Simulation summary

We ran HSE06@PBE on GeSi2N4 (P21/m) (at 5 GPa) and found that its calculated electronic band gap is 5.4 eV. We ran GFN1-xTB (tight binding) on InGa2P2As (I-4m2, no. 119) (remark: without LO-TO splitting) and found that its top zone-centre optical mode is 337 cm^-1. We ran WC on dinickel silicide (Fm-3m, no. 225) and found that its average DOS within approximately ±0.2 eV of the Fermi level is 0.709 states/eV per atom and its Fermi-surface average of vF is 4.316 10⁵ m/s. When AlSc5GaN7 (Cm, no. 8) is calculated with PET-OMat-S+D3(BJ) (machine-learned potential), the K0 is 209 GPa. When La2RuAlO6 (P4/mmm, no. 123) (at 3 gigapascals) is calculated with DFT (PBE), the average DOS within approximately ±0.2 eV of the Fermi level is 0.297 states/eV per atom and the spin polarization near the Fermi level is -20.86 %. We ran PET-OMat-S (machine-learned potential) on rock-salt aluminium arsenide (Fm-3m, no. 225) and found that its polycrystalline shear modulus in the Voigt-Reuss-Hill approximation is 38.80 GPa, its VRH Young's modulus is 98.94 GPa, its elastic modulus C11 is 148.1 GPa, its elastic modulus C12 is 35.82 GPa and its elastic modulus C44 is 30.19 GPa. As measured, AlAs (F-43m) has a shear modulus of 44 GPa and a Young's modulus of 116 GPa. We ran DFT (PBE) on TiNiGeSi (Pmn21) (+2.25% shear strain between [001] and [100]) and found that its mean nearest-neighbor separation is 2.430 Å, its shortest Si–X distance (X in the first shell) is 2.347 Å and its maximum distance from Si to its first-shell neighbors is 2.666 Å. When a 2D sheet of MnCrS2Br2 is calculated with r2SCAN meta-GGA (remark: doubtful), the electron work function is 5.6 eV. When ordered Cd0.5Zn0.5S (P3m1, no. 156) is calculated with Stillinger-Weber (force field) (remark: without LO-TO splitting), the top zone-centre optical mode is 448 cm^-1. When dialuminum trisulfide (C2/m, no. 12) is calculated with CHGNet 0.3.0+D3(BJ) (machine-learned potential), the volume per atom is 18 A^3/atom. We ran SCAN on ScGa2AlO6 (Cm) (remark: doubtful: it includes the strain energy of another functional's geometry) and found that its E_f is -2.8 eV/atom. When GeBiSb3Se7 (P3m1) is calculated with DFT-LDA (remark: doubtful), the elastic modulus C44 is 40.31 GPa and the Poisson's ratio (Voigt–Reuss–Hill average) is 0.233. We ran HSEsol on Li4Hf2SiGeO10 (P-4m2, no. 115) and found that its calculated minimum direct energy gap is 6.491 eV. When cobalt metal (Im-3m, no. 229) is calculated with PET-OMat-S (machine-learned potential), the volume per atom is 11 A^3/atom. As measured, Co (Fm-3m) has a volume of 11.13 Å³/atom (diffraction). We ran PET-MAD-S 1.6 (machine-learned potential) on ScLuF6 (P2/m) and found that its K0 is 95 GPa. We ran PET-OMAD-S (machine-learned potential) on TaV2CN2 (Amm2, no. 38) (-2.4% biaxial strain parallel to (001), zero out-of-plane strain) and found that its energy difference ΔE with respect to the unstrained lattice is 27.31 meV/atom and its avg. in-plane stress (+ = tension) is -21.18 GPa. When Ti4C3N (R-3m, no. 166) (at the lattice parameters of Hf4C3N) is calculated with DFT (PBE), the average DOS within approximately ±0.2 eV of the Fermi level is 0.244 states/eV per atom. We ran PET-MAD-S 1.6 (machine-learned potential) on Ti2W5 (Fmmm) (+1.5% uniaxial strain along [001], other dimensions held) and found that its energy difference ΔE with respect to the unstrained lattice is 3.229 meV/atom and its applied uniaxial stress (σ > 0 for tension) is 4.238 GPa. When ordered HgS0.5Te0.5 (P3m1, no. 156) is calculated with PET-MAD-S 1.6+D3(BJ) (machine-learned potential), the volume per atom is 30 A^3/atom. We ran DFT (PBE) on Hf2ZrTiO8 (Pmm2, no. 25) (remark: doubtful: it includes the strain energy of another functional's geometry) and found that its E_f is -3.3 eV/atom. We ran DFT-LDA on Ru2NiCu (Cm) and found that its calculated electronic band gap is 0.0 eV. We ran DFT (PBE) on In2GaAlO6 (Cm, no. 8) and found that its E_f is -1.9 eV/atom. When a sheet of SnSSe (-1.6% biaxial strain in its plane) is calculated with HSE06 hybrid DFT (remark: doubtful), the valence band maximum below the vacuum level is 6.6 eV. We ran DFT (PBEsol) on Mg3Zn3S5Se (P3m1, no. 156) and found that its E_f is -1.0 eV/atom.